At the HSE06 with spin-orbit coupling level, CsInTe2 (C2/c) (on the r2SCAN+rVV10 structure) shows a calculated minimum vertical gap between the valence and conduction bands of 2.03 eV. According to PBE, hexagonal Laves phase NbFe2 has a cell length a of 4.789 Å and a lattice parameter c of 7.892 Å. In experiments on NbFe2 (P63/mmc), a = 4.83, c = 7.89 Å (C14). At the PBE level, AlTi4N3 MAX phase shows a bulk modulus B_0 of 198 GPa. As measured, it has a bulk modulus of 185 GPa (sound velocities). According to revPBE+D3, rhombohedral antimony(III) telluride (remark: without LO-TO splitting) has a highest-frequency Γ mode without LO–TO splitting of 171 1/cm. Experimentally, it has a highest zone-centre phonon of 165 cm⁻¹ (rhombohedral, Raman spectroscopy). At the r2SCAN level, BeTe (F-43m) (remark: of the electrons alone, at long wavelengths) shows a refractive index (RI) of 2.61. As measured, it has a refractive index of 2.65 (at 589 nm). At the LDA level, BaSn2S5 (Pccn) shows an enthalpy of formation of -0.9 eV atom⁻¹. At the revPBE level, B1 silver(I) fluoride shows a zone-centre transverse optical phonon frequency of 133 1/cm. In experiments on AgF (Fm-3m), the zone-centre TO phonon is 5.1 THz (NaCl structure). At the r²SCAN0 level, Sm4GaSbS9 (#41) shows a cell length a of 13.658 Å, a b-axis length of 14.061 Å and a lattice parameter c of 14.302 Å. Measurements on Sm4GaSbS9 (Aea2) find a = 13.64, b = 13.983, c = 14.166 Å (293 K, diffraction, on the paper's own axes).